First-principles data

| formula | space group | system | lab value | theory | remark | result |
|---|---|---|---|---|---|---|
| moganite (silica) | C2/c, No. 15 | - | SiO2 (phase not stated): band gap 9.0 eV (indirect) | DFT (PBE) | - | theoretical max. energy gap near EF 5.824 eV; theoretical energy separation between the highest filled and lowest empty states 5.824 eV |
| orthorhombic indium gallium aluminum arsenide InGaAlAs3 | Imm2, No. 44 | neutral Ga antisite on the In site (Ga_In), supercell of 30 atoms | - | SCAN | - | theoretical max. energy gap near EF 0.517 eV; theoretical energy separation between the highest filled and lowest empty states 0.517 eV |
| rutile tin dioxide | P4_2/mnm, No. 136 | N dopant on an O site (N_O), on 1 of 32 sublattice sites | undoped SnO2 (rutile, P42/mnm): band gap 3.59 eV (direct forbidden) | PBE0@PBE | - | theoretical max. energy gap near EF 3.535 eV; theoretical energy separation between the highest filled and lowest empty states 3.535 eV; net μ_spin per cell 1 Bohr magnetons |
| trigonal WMo3Se2Te6 | P3m1, No. 156 | neutral Se antisite on the Te site (Se_Te) (site 5 of 6), supercell of 36 atoms | - | PBE0@PBE | - | theoretical max. energy gap near EF 1.601 eV; theoretical energy separation between the highest filled and lowest empty states 1.601 eV |
| tetragonal scandium indium nitride Sc2InN3 | I4/mmm, No. 139 | - | - | WC | - | theoretical max. energy gap near EF 0.480 eV; theoretical energy separation between the highest filled and lowest empty states 0.480 eV |
| orthorhombic barium titanium tin oxide Ba3Ti2SnO9 | Cmm2, No. 35 | N dopant on an O site (N_O) (next to 2 Sn), 11.1% N substitution | - | TPSS | doubtful: the cell's symmetry or starting geometry may have kept it from a lower structure | theoretical max. energy gap near EF 1.448 eV; theoretical energy separation between the highest filled and lowest empty states 0.000 eV |
| triclinic NaTlSb2Te4 | P-1, No. 2 | - | - | HSE06 hybrid DFT | doubtful: the step to a band edge, which was taken from another method's bands, may not hold here | theoretical max. energy gap near EF 1.005 eV; theoretical energy separation between the highest filled and lowest empty states 1.005 eV |
| Cd3S2Se | P3m1 | As substituting for S (site 2 of 2), 1 in 8 | - | PBEsol0 | doubtful | theoretical max. energy gap near EF 1.295 eV; net μ_spin per cell 0.000 Bohr magnetons; largest atomic spin magnetic moment 0.000 Bohr magnetons |
| Ga2PAs | R3m | neutral Ga vacancy (next to 4 P), 32-atom cell | undoped GaP0.5As0.5 (alloy, F-43m): band gap 2.05 eV | PBEsol+SOC | - | theoretical max. energy gap near EF 0.831 eV; theoretical energy separation between the highest filled and lowest empty states 0.000 eV |
| Sn2Si3Ge5 | Cm | - | - | HSE06@PBE | - | theoretical max. energy gap near EF 0.790 eV; theoretical energy separation between the highest filled and lowest empty states 0.790 eV |
| monoclinic lanthanum oxide (La2O3) | C2/m, No. 12 | Ba dopant on a La site (Ba_La), doped with 25% barium and biaxially strained by -4.5% in the (11-20) plane | undoped La2O3 (P-3m1): band gap 5.5 eV (optical edge) | PBEsol0 | - | theoretical max. energy gap near EF 3.850 eV; theoretical energy separation between the highest filled and lowest empty states 1.030 eV; net μ_spin per cell 1 Bohr magnetons; largest atomic spin magnetic moment 0.524 Bohr magnetons |
| orthorhombic HgZn3S2Se2 | Pmm2, No. 25 | Te dopant on a S site (Te_S) (next to 4 Zn), on 1 of 8 sublattice sites | - | HSE06 hybrid DFT | - | theoretical max. energy gap near EF 1.634 eV; theoretical energy separation between the highest filled and lowest empty states 1.634 eV |
| tetragonal zirconium titanate (ZrTiO4) | I-4m2, No. 119 | Pd dopant on a Ti site (Pd_Ti), 20% Pd substitution | undoped ZrTiO4 (alloy, Pbcn): band gap 3.65 eV (diffuse reflectance at room temperature) | B3LYP | - | theoretical max. energy gap near EF 3.110 eV; theoretical energy separation between the highest filled and lowest empty states 3.110 eV |
| trigonal gallium aluminum nitride Ga5AlN6 | P31m, No. 157 | neutral missing Ga atom (V_Ga) (site 1 of 2), supercell of 36 atoms | - | HSE06@PBE | - | theoretical max. energy gap near EF 1.702 eV; theoretical energy separation between the highest filled and lowest empty states 0.526 eV; net μ_spin per cell 3 Bohr magnetons; largest atomic spin magnetic moment 0.240 Bohr magnetons |
| wurtzite AlAs | P63mc | - | AlAs (F-43m): band gap 2.16 eV (298 K) | B3LYP | - | theoretical max. energy gap near EF 3.054 eV; theoretical energy separation between the highest filled and lowest empty states 3.054 eV |
| defect chalcopyrite HgGa2S4 | I-4 | In substituting for Hg, 1 in 5 | undoped HgGa2S4 (defect chalcopyrite, I-4): band gap 2.84 eV (298 K) | PBE+D3(BJ) | - | theoretical max. energy gap near EF 1.485 eV; theoretical energy separation between the highest filled and lowest empty states 0.000 eV |
| monoclinic magnesium zinc oxide Mg5Zn2O7 | C2/m, No. 12 | neutral missing O atom (V_O) (next to 3 Mg and 3 Zn), supercell of 56 atoms | - | r2SCAN meta-GGA | - | theoretical max. energy gap near EF 2.864 eV; theoretical energy separation between the highest filled and lowest empty states 2.864 eV |
| trigonal indium gallium aluminum nitride InGa3Al2N6 | P3m1, No. 156 | neutral interstitial O (O_i), supercell of 36 atoms | - | PBE0@PBE | - | theoretical max. energy gap near EF 2.961 eV; theoretical energy separation between the highest filled and lowest empty states 2.961 eV |
| trigonal indium aluminum arsenide In5AlAs6 | P3m1, No. 156 | - | - | PBEsol0 | - | theoretical max. energy gap near EF 1.223 eV; theoretical energy separation between the highest filled and lowest empty states 1.223 eV |
| boron nitride (BN) | - | free-standing 2D crystal | - | HSEsol | - | theoretical max. energy gap near EF 5.734 eV; theoretical energy separation between the highest filled and lowest empty states 5.734 eV |
| rhombohedral magnesium zinc oxide MgZn3O4 | R3m, No. 160 | - | Mg0.25Zn0.75O (alloy, wurtzite, P63mc): band gap 3.8 eV (film, 300 K, optical absorption) | mBJ | - | theoretical max. energy gap near EF 2.832 eV; theoretical energy separation between the highest filled and lowest empty states 2.832 eV |
| orthorhombic Ge2SSe | Pmn2_1, No. 31 | Br dopant on a Se site (Br_Se), 25% Br-doped, at a (010) biaxial strain of +2.4% (ordered structure's axes) | undoped Ge2SSe (alloy, Pnma): band gap 1.28 eV (optical absorption) | vdW-DF2 | doubtful: it relaxed to a cell whose proportions differ from the given one's by over 8% | theoretical max. energy gap near EF 0.705 eV; theoretical energy separation between the highest filled and lowest empty states 0.000 eV |
| tetragonal Mg2SnSiN4 | I-4, No. 82 | S dopant on a N site (S_N), 25% S substitution | - | r2SCAN meta-GGA | - | theoretical max. energy gap near EF 1.170 eV; theoretical energy separation between the highest filled and lowest empty states 0.000 eV |
| tetragonal Zn4SSeTe2 | P-42m, No. 111 | neutral missing Se atom (V_Se), supercell of 32 atoms | - | DFT (PBEsol) | - | theoretical max. energy gap near EF 1.459 eV; theoretical energy separation between the highest filled and lowest empty states 1.459 eV |
| trigonal gallium aluminum nitride GaAlN2 | P3m1, No. 156 | Se dopant on a N site (Se_N) (site 3 of 6), on 1 of 24 sublattice sites | - | r2SCAN meta-GGA | - | theoretical max. energy gap near EF 2.336 eV; theoretical energy separation between the highest filled and lowest empty states 0.000 eV |
| cubic germanium nitride (Ge3N4) | I-43d, No. 220 | - | - | HSE06@PBE | - | theoretical max. energy gap near EF 2.975 eV; theoretical energy separation between the highest filled and lowest empty states 2.975 eV |
| Bi2Sb2SeTe5 | - | Ge dopant on a Sb site (Ge_Sb) in a sheet, on 1 of 4 sublattice sites | - | PBEsol+D3(BJ) | doubtful | theoretical max. energy gap near EF 0.639 eV |
| tetragonal HfZrSi2O8 | I-4m2, No. 119 | - | - | HSEsol | - | theoretical max. energy gap near EF 6.411 eV; theoretical energy separation between the highest filled and lowest empty states 6.411 eV |
| orthorhombic Ba2SiO4 | Pnma | - | - | LAK | - | theoretical max. energy gap near EF 5.537 eV; theoretical energy separation between the highest filled and lowest empty states 5.537 eV |
| monoclinic BiSb3Te6 | Cm, No. 8 | neutral missing Sb atom (V_Sb) (site 2 of 3), supercell of 30 atoms | undoped BiSb3Te6 (alloy, R-3m): band gap 0.17 eV (FTIR absorption edge) | optB88-vdW | - | theoretical max. energy gap near EF 0.355 eV; theoretical energy separation between the highest filled and lowest empty states 0.000 eV |
| monoclinic GeSi5N8 | Pm, No. 6 | - | - | HSE06@PBE | - | theoretical max. energy gap near EF 5.613 eV; theoretical energy separation between the highest filled and lowest empty states 5.613 eV |
| trigonal WMoSe3Te | P3m1, No. 156 | neutral missing Se atom (V_Se) (site 1 of 3), supercell of 24 atoms | - | PBE+D3(BJ) | - | theoretical max. energy gap near EF 0.280 eV; theoretical energy separation between the highest filled and lowest empty states 0.280 eV |